We ran MS2 on dimanganese nitride (Pnnm, no. 58) (+2% biaxial strain parallel to (001), zero out-of-plane strain) and found that its magnetic moment is 1.6 μ_B/atom. When Mn<sub>3</sub>AlB<sub>4</sub> (Pmmm, no. 47) is calculated with TM, the magnetic moment is 0.3 μ_B/atom. We ran optPBE-vdW on ScMoFe (Imma, no. 74) and found that its magnetic moment is 0.2 μ_B/atom. When CrCu<sub>4</sub> (I4/m, no. 87) is calculated with DFT-PBEsol, the magnetic moment is 0.6 μ_B/atom. We ran revTPSS on CoNi<sub>3</sub>Cu<sub>4</sub> (P4mm, no. 99) and found that its magnetic moment is 0.4 μ_B/atom. When Ru<sub>3</sub>Ge (Fm-3m, no. 225) (fixed Fe<sub>3</sub>Ge cell) is calculated with SCAN+rVV10, the magnetic moment is 0.4 μ_B/atom. When MnPtCo2 (P4/mmm) is calculated with DFT-PBEsol, the magnetic moment is 0.7 μ_B/atom. When MnPtCu2 (P4/mmm) (at 10 GPa) is calculated with DFT-r2SCAN, the magnetic moment is 1.2 μ_B/atom. When cobalt niobate (P4<sub>2</sub>/mnm, no. 136) is calculated with TASK, the magnetic moment is 0.3 μ_B/atom. We ran AM05 on Hf<sub>4</sub>Mn (Ibam, no. 72) ((001) in-plane biaxial strain of +1%) (remark: doubtful: the smearing may have much effect on the result) and found that its magnetic moment is 0.1 μ_B/atom. We ran RS-DDH on Na3CrO8 (I-42m) and found that its magnetic moment is 0.1 μ_B/atom. When NiCoAl<sub>4</sub> (P3m1, no. 156) is calculated with DFT (LDA), the magnetic moment is 0.1 μ_B/atom. We ran B3PW91 on LaGdGeN<sub>2</sub>O<sub>2</sub> (P3m1, no. 156) and found that its magnetic moment is 1.0 μ_B/atom. We ran DFT-PBEsol on CrMnSb<sub>2</sub>O<sub>8</sub> (Cmmm, no. 65) (strained +2.25% in shear between [010] and [100]) and found that its magnetic moment is 0.6 μ_B/atom. When Heusler Co<sub>2</sub>FeGa is calculated with revTPSS, the magnetic moment is 1.3 μ_B/atom. In the lab, Co2FeGa (Fm-3m) shows a saturation moment per atom of 1.292 μB. We ran DFT-PBEsol on VCo<sub>3</sub> (I4/mmm, no. 139) and found that its magnetic moment is 0.5 μ_B/atom. When Ru<sub>3</sub>Co<sub>3</sub>Ni (I4mm, no. 107) ((001) in-plane biaxial strain of -4.5%) is calculated with DFT-HSE06 (remark: doubtful: the cells may be in different spin or electronic states, so their differences needn't come from the stated change), the magnetic moment is 1.2 μ_B/atom. When MnGa<sub>2</sub> (P4/mmm, no. 123) is calculated with SCAN, the magnetic moment is 0.7 μ_B/atom. We ran WC on CrPt<sub>12</sub> (Im-3, no. 204) (remark: not the ground state) and found that its magnetic moment is 0.1 μ_B/atom. We ran DFT-HSE06 on H<sub>4</sub>MnNBr<sub>3</sub> (P6<sub>3</sub>, no. 173) (remark: not the ground state) and found that its magnetic moment is 0.6 μ_B/atom. We ran DFT-r2SCAN on CrIr4Rh2Pd (P-4m2) and found that its magnetic moment is 0.1 μ_B/atom. When Co<sub>2</sub>NiPd<sub>3</sub> (P3m1, no. 156) is calculated with MGGAC, the magnetic moment is 0.9 μ_B/atom. We ran DFT-PBEsol on Cr2Pd3Pt3 (Fmmm) (spins alternating (100) planes) and found that its magnetic moment is 0.0 μ_B/atom. We ran DFT-r2SCAN on VCrFe<sub>4</sub>Pt<sub>18</sub> (I4/mmm, no. 139) ((001) in-plane biaxial strain of -2.4%) (remark: not the ground state) and found that its magnetic moment is 1.0 μ_B/atom. When Mn3CoPtNi5 (Pm) is calculated with DFT-PBEsol, the magnetic moment is 1.5 μ_B/atom. When FeCo2Pt5Ni2 (P2/m) is calculated with optB86b-vdW, the magnetic moment is 1.0 μ_B/atom. When Ti<sub>3</sub>MoRu<sub>3</sub>Co (P4mm, no. 99) is calculated with DFT-HSE06, the magnetic moment is 0.3 μ_B/atom. When U<sub>2</sub>CoPtPb (Pmc2<sub>1</sub>, no. 26) is calculated with OFR2, the magnetic moment is 0.6 μ_B/atom. We ran rMS-RPBEl on CoNiCu (P3m1, no. 156) (12 GPa) and found that its magnetic moment is 0.8 μ_B/atom. We ran AM05 on Bi<sub>2</sub>RuFeO<sub>6</sub> (R-3m, no. 166) and found that its magnetic moment is 0.6 μ_B/atom. When NiBiF<sub>5</sub> (C2/c, no. 15) (parallel spins) is calculated with DFT-HSE06, the magnetic moment is 0.3 μ_B/atom. We ran HISS on Fe<sub>4</sub>Pt<sub>3</sub>Pd (C2/m, no. 12) and found that its magnetic moment is 1.8 μ_B/atom.